DFT results

crystal; space group; system; method; remark; result; measured
tetragonal Cd3InTa2Pd18; I4mm, #107; -; SOGGA11; -; N(E) within ~0.4 eV of E_F 0.662 states/eV per atom; -
monoclinic Au2InPd7Sn2; Cm, #8; at 5 GPa; PBEsol; -; N(E) within ~0.4 eV of E_F 0.416 states/eV per atom; -
orthorhombic NiSi2 (nickel disilicide); Pnnm, #58; -; r2SCAN; -; N(E) within ~0.4 eV of E_F 0.299 states/eV per atom; -
monoclinic C18H10Cl2Sb2O4; P2_1/c, #14; -; r2SCAN+rVV10; -; N(E) within ~0.4 eV of E_F 0.056 states/eV per atom; -
trigonal Ca3FeNb2O9; P-3m1, #164; -; r2SCAN; -; "N(E) within ~0.4 eV of E_F 0.148 states/eV per atom; spin polarisation in the vicinity of the Fermi level -92.44 %; highest spin moment of any atom 3.782 μ_B"; -
trigonal Pt5S3Se6Te; P3m1, #156; -; r2SCAN+D3(BJ); -; N(E) within ~0.4 eV of E_F 0.244 states/eV per atom; -
monoclinic Ti4CoNi3Si4; Pm, #6; -3% uniaxial strain along [010]; LDA; -; N(E) within ~0.4 eV of E_F 0.639 states/eV per atom; -
cubic perovskite BaMoO3; Pm-3m; -; r2SCAN; -; N(E) within ~0.4 eV of E_F 0.406 states/eV per atom; -
cubic BaPtGe; P2_13, #198; -3% biaxial strain in the (001) plane; r2SCAN; -; "N(E) within ~0.4 eV of E_F 0.275 states/eV per atom; E_strain 13.41 meV atom⁻¹; average of the two in-plane principal stresses (tension taken as positive) -2.657 GPa"; -
monoclinic MoReS4; P2_1/m, #11; -; SCAN; -; N(E) within ~0.4 eV of E_F 0.265 states/eV per atom; -
orthorhombic HfTiRh6In4; Amm2, #38; +1% biaxial strain in the (001) plane; r2SCAN; -; "N(E) within ~0.4 eV of E_F 0.444 states/eV per atom; E_strain 2.081 meV atom⁻¹; average of the two in-plane principal stresses (tension taken as positive) 2.173 GPa"; -
ZrNbSe3Te; Pm; -3% biaxial strain in the (001) plane; optB88-vdW; -; N(E) within ~0.4 eV of E_F 0.498 states/eV per atom; -
tetragonal Co8Al; I4/mmm, #139; spins alternating (001) planes; mBEEF; -; "N(E) within ~0.4 eV of E_F 1.248 states/eV per atom; highest spin moment of any atom 1.283 μ_B"; -
MgZrRuRh; P-42m; -; HSEsol+SOC; -; N(E) within ~0.4 eV of E_F 0.371 states/eV per atom; -
orthorhombic Au3InSb2; Cmcm, #63; +2% uniaxial strain along [100], other dimensions held; BLYP; -; N(E) within ~0.4 eV of E_F 0.383 states/eV per atom; -
Nb4Pt2In5; P2/m; -; r2SCAN; -; N(E) within ~0.4 eV of E_F 0.502 states/eV per atom; -
rhombohedral PuPt5; R3m, #160; -; r2SCAN; -; "N(E) within ~0.4 eV of E_F 0.955 states/eV per atom; highest spin moment of any atom 4.496 μ_B"; -
monoclinic NbWSe5; P2_1/m, #11; +2.4% biaxial strain in the (100) plane; LDA; -; N(E) within ~0.4 eV of E_F 0.224 states/eV per atom; -
Pd3Ni3Ag2AuSn6; R3; -; HSE06; -; N(E) within ~0.4 eV of E_F 0.273 states/eV per atom; -
Ti2NbMoS8; Pmm2; +2% uniaxial strain along [100]; mBEEF; -; N(E) within ~0.4 eV of E_F 0.342 states/eV per atom; -
tetragonal Fe6AlSnC2; P4/mmm, #123; P4/mmm order with 33% unlike pairs; PBEsol; doubtful; "N(E) within ~0.4 eV of E_F 1.012 states/eV per atom; spin polarisation in the vicinity of the Fermi level -18.35 %; highest spin moment of any atom 0.930 μ_B; energy per atom referenced to the Fm-3m atomic arrangement -8.328 meV atom⁻¹"; -
CrMo2Mn6Si3; C2/m; -; HSE06; -; N(E) within ~0.4 eV of E_F 0.223 states/eV per atom; -
tetragonal USb2 (uranium diantimonide); P4/nmm, #129; +1% uniaxial strain along [110]; PBEsol; -; "N(E) within ~0.4 eV of E_F 2.171 states/eV per atom; highest spin moment of any atom 1.780 μ_B; E_strain 1.292 meV atom⁻¹; σ (uniaxial, tension positive) 1.636 GPa"; unstrained USb2 (P4/nmm): ordered moment = 1.9 μB (single crystal, for U, elastic neutron scattering)
hexagonal Hf4AlC3; P6_3/mmc, #194; +1% biaxial strain in the (11-20) plane; MS-PBEl; -; N(E) within ~0.4 eV of E_F 0.218 states/eV per atom; -
monoclinic TaNb2Co2Al7; Cm, #8; -; rMS-RPBEl; -; N(E) within ~0.4 eV of E_F 0.628 states/eV per atom; -
Y3ZnGa2; I4/mmm; -; LDA; -; N(E) within ~0.4 eV of E_F 0.626 states/eV per atom; -
orthorhombic U3O8 (uranous-uranic oxide); Cmmm, #65; +0.75% biaxial strain in the (010) plane; MS1; doubtful; "N(E) within ~0.4 eV of E_F 0.396 states/eV per atom; spin polarisation in the vicinity of the Fermi level 93.36 %"; -
monoclinic Mo2WGa3O12; C2/m, #12; -; mTASK; -; N(E) within ~0.4 eV of E_F 0.149 states/eV per atom; -
monoclinic Cu2CdSnS3Se; Cc, #9; -; HSE06; -; N(E) within ~0.4 eV of E_F 0.151 states/eV per atom; -
monoclinic NbWTi4Si2C8; Pm, #6; -; r2SCAN+rVV10; -; N(E) within ~0.4 eV of E_F 0.295 states/eV per atom; -
monoclinic In5GaAs2Sb4; Pm, #6; +0.5% uniaxial strain along [010]; HSE06; doubtful; N(E) within ~0.4 eV of E_F 0.404 states/eV per atom; -
tetragonal Ti2AlCN2; I4mm, #107; at 8 GPa; OFR2; -; N(E) within ~0.4 eV of E_F 0.237 states/eV per atom; -